Within GGA-PBE, In in I4/mmm, no. 139 is found to have a volume of 28.0 A^3/atom. In experiments on it, the volume is 25.49 Å³/atom (diffraction).

Within GW (G0W0 from PBE), zinc-blende GaP in F-43m is found to have a theoretical electronic band gap of 2.06 eV. In the lab, GaP (F-43m) shows a band gap of 2.25 eV (zincblende, 300 K).

ScC<sub>2</sub> in P6/mmm, no. 191 (on the lattice of ScB2) was studied in WC, where its D(E) averaged from about 0.2 eV below to about 0.2 eV above E<sub>F</sub> equals 0.515 states/eV per atom and its mean carrier speed at the Fermi energy equals 5.752 10⁵ m/s.

WMoGe in I-4m2, no. 119 was studied in GGA-PBEsol, where its D(E) averaged from about 0.2 eV below to about 0.2 eV above E<sub>F</sub> equals 0.728 states/eV per atom, its Drude ħω_p (rms average over x, y and z) equals 4.824 eV, its basal-plane Drude plasma energy ħω_p equals 4.570 eV, its c-axis Drude plasma frequency equals 5.296 eV, its directionally averaged resistivity–mean free path product equals 10.93 10⁻¹⁶ Ω m² and its in-plane ρ<sub>0</sub> × λ (⊥ c) equals 12.09 10⁻¹⁶ Ω m².

IrAgCu2 in I-4m2 was studied in GGA-PBE, where its heat of formation equals 0.33 eV per atom.

Within GGA-PBEsol, SrCdO2 in P4/mmm is found to have a speed of sound (shear waves, polycrystal) of 3.022 km/s and a Debye temperature (elastic) of 406.8 K.

Mo<sub>2</sub>CoNi in Pmmm, no. 47 was studied in GGA-PBEsol (remark: without LO-TO splitting), where its maximum zone-center phonon frequency (no LO-TO splitting) equals 255 1/cm.

wurtzite HgS in P63mc was studied in PET-OMAD-S (machine-learned potential), where its wavenumber of the lowest-lying optical phonon at the Brillouin zone centre (negative if imaginary) equals 19.39 1/cm.

Within PET-OMAD-S (machine-learned potential), Hf<sub>2</sub>Ge in I4/mcm, no. 140 is found to have a bulk modulus B of 122 GPa.

Within LDA, zinc-blende CdSe in F-43m (+0.8% biaxial strain in the (111) plane) is found to have a theoretical minimum vertical band gap of 0.484 eV. Experimentally, unstrained CdSe (sphalerite, F-43m) has a band gap of 1.7 eV (300 K, direct).

Within r²SCAN, B2 CoAl in Pm-3m is found to have a volume of 11.2 A^3/atom.

VZrC2 in P-6m2 was studied in AM05, where its heat of formation equals -0.29 eV per atom.

HfNb<sub>2</sub>N<sub>3</sub> in I4/mmm, no. 139 (on the lattice of HfZr2N3) was studied in GGA-PBEsol (remark: doubtful), where its D(E) averaged from about 0.2 eV below to about 0.2 eV above E<sub>F</sub> equals 0.425 states/eV per atom.

Within GGA-PBEsol, rocksalt SrTe (+1.2% biaxial strain in the (111) plane) is found to have a lattice parameter a of 6.635 Å, a ρ of 4.896 g cm⁻³, a mean nearest-neighbour (NN) spacing of 3.317 Å, a shortest Sr–X distance (X in the first shell) of 3.317 Å, a longest Sr bond length in the first coordination shell of 3.317 Å and a strain along the (111) plane normal of -1.121 %. Experiment gives unstrained SrTe (NaCl type, Fm-3m) a = 6.66 Å (298 K). Experiment gives unstrained SrTe (rock-salt, Fm-3m) a density of 4.83 g/cm³.

B<sub>3</sub>N<sub>2</sub>P in I-4m2, no. 119 was studied in GGA-PBE, where its Hill-averaged shear modulus G<sub>H</sub> equals 249.0 GPa, its isotropic Young's modulus in the Voigt–Reuss–Hill (VRH) scheme equals 568.0 GPa, its elastic constant C<sub>11</sub> equals 591.8 GPa, its elastic constant C<sub>12</sub> equals 50.32 GPa and its elastic constant C<sub>13</sub> equals 132.4 GPa.

rocksalt ScSb in Fm-3m, no. 225 was studied in GGA-PBE, where its volume equals 25.4 A^3/atom. When ScSb (Fm-3m) is measured, the volume is 25.05 Å³/atom (diffraction).

PbZnS<sub>2</sub> in P-4m2, no. 115 (on the lattice of CdZnS2) was studied in SCAN, where its CBM effective mass equals 0.43 m_e.

A15 V<sub>3</sub>Sn was studied in GGA-PBEsol, where its volume equals 14.7 A^3/atom. When it is measured, the volume is 15.23 Å³/atom (diffraction).

Cr3Si-type Mo<sub>3</sub>Si was studied in LDA, where its volume equals 14.2 A^3/atom. Measurements on it find a volume of 14.58 Å³/atom (diffraction).

HfNbB<sub>2</sub> in R-3m, no. 166 was studied in r²SCAN, where its elastic constant C<sub>13</sub> equals 144.1 GPa, its elastic constant C<sub>33</sub> equals 328.1 GPa, its elastic constant C<sub>44</sub> equals 161.3 GPa, its Drude ħω_p (rms average over x, y and z) equals 6.218 eV, its basal-plane Drude plasma energy ħω_p equals 6.282 eV and its c-axis Drude plasma frequency equals 6.088 eV.

ZnCu in P63/mmc was studied in rev-vdW-DF2 (remark: doubtful), where its mean carrier speed at the Fermi energy equals 9.973 10⁵ m/s.

AlBNAs in R3m, no. 160 (-3% biaxial strain in the (0001) plane) was studied in GGA-PBEsol, where its volume equals 11.8 A^3/atom.

ZnTe in F-43m was studied in PBE0, where its theoretical electronic band gap equals 2.90 eV. Measurements on ZnTe (F-43m) find a band gap of 2.26 eV (cubic, 300 K).

VMoN2 in P-6m2 was studied in GGA-PBE, where its volume equals 9.4 A^3/atom.